First-principles data

When Sr₂SmAlO₅ (strontium samarium aluminum oxide) (space group Fmmm) is calculated with hybrid DFT (HSE06) (remark: 4f levels left out), the computed band-gap energy is 4.96 eV.

We ran DFT (r2SCAN) on GdCd₄In intermetallic (space group F-43m) and found that its volume per atom is 24.1 Å3/atom.

When AgAlSi2As4 (space group I-4) is calculated with r2SCAN+rVV10, the volume per atom is 22.1 Å3/atom.

We ran a test of r2SCAN's magnetic order (no splitting calculated) on CuWO₄ (copper tungsten oxide) (space group P2₁) and found that its HSE06 mean altermagnetic band splitting is 0.000 eV.

When YRh₃Tl₂ intermetallic (space group C2/m) is calculated with DFT (r2SCAN), the energy above the convex hull of competing phases is 19 meV/atom.

We ran DFT (r2SCAN) on Li4Ti3O8 (space group F222) and found that its density is 3.54 g/cc, its energy above the convex hull of competing phases is 45 meV/atom and its E_coh per atom is 5.79 eV atom⁻¹.

When RbCoFeF₇ (rubidium cobalt iron fluoride) (space group P4mm) is calculated with DFT (r2SCAN), the density is 3.67 g/cc and the E_coh per atom is 4.18 eV atom⁻¹.

When chalcopyrite AgInSe2 (space group I-42d) is calculated with DFT (r2SCAN), the volume per atom is 28.1 Å3/atom. In experiments on AgInSe2 (I-42d), the volume is 27.00 Å³/atom (diffraction).

When 2H-Te₂W is calculated with DFT-PBE, the magnetic moment per atom is 0.00 μB/atom.

We ran hybrid DFT (HSE06) on Mg₃CrS₄ (magnesium chromium sulfide) (space group I4/mcm) and found that its computed band-gap energy is 2.11 eV.

When B₂MgO₆Pb₂ (space group R-3m) is calculated with hybrid DFT (HSE06), the computed direct gap E_g^dir is 3.77 eV.

When GeK₂Se₃ (space group P-1) is calculated with hybrid DFT (HSE06), the computed band-gap energy is 2.77 eV.